First-principles data

## cubic BaSnO3 [Pm-3m], started as Pm-3m
PBE0 results
calculated minimum vertical band gap: 3.699 eV
lab value: smallest direct gap = 3.1 eV (cubic perovskite, single crystal, optical transmission)

## Pb2SnS3 [P-3m1]
DFT-HSE06 results
calculated minimum vertical band gap: 0.324 eV

## Ge5Si3 [Pmm2], +0.75% uniaxial deformation along [100]
vdW-DF-cx results
calculated minimum vertical band gap: 0.499 eV

## Ca5CdO6 [Cm], +1.5% strain along the [100] axis, no transverse cell relaxation
PBE0+D4 results
calculated minimum vertical band gap: 4.583 eV

## SrAg2O2 [I4_1/amd]
HSE06@PBE results
calculated minimum vertical band gap: 2.613 eV

## PbFCl-type BaFI, +1.6% uniaxial deformation along [100]
HSE06@PBE results
calculated minimum vertical band gap: 4.813 eV

## hexagonal LaBr3, under biaxial strain of +1.2% in the (0001) plane
vdW-DF2 results
calculated minimum vertical band gap: 2.558 eV
lab value: unstrained LaBr3 (P63/m): optical gap = 5.4 eV (10 K, synchrotron luminescence excitation spectra)

## BaCdMoWO8 [I-4]
DFT-HSE06 results
calculated minimum vertical band gap: 4.204 eV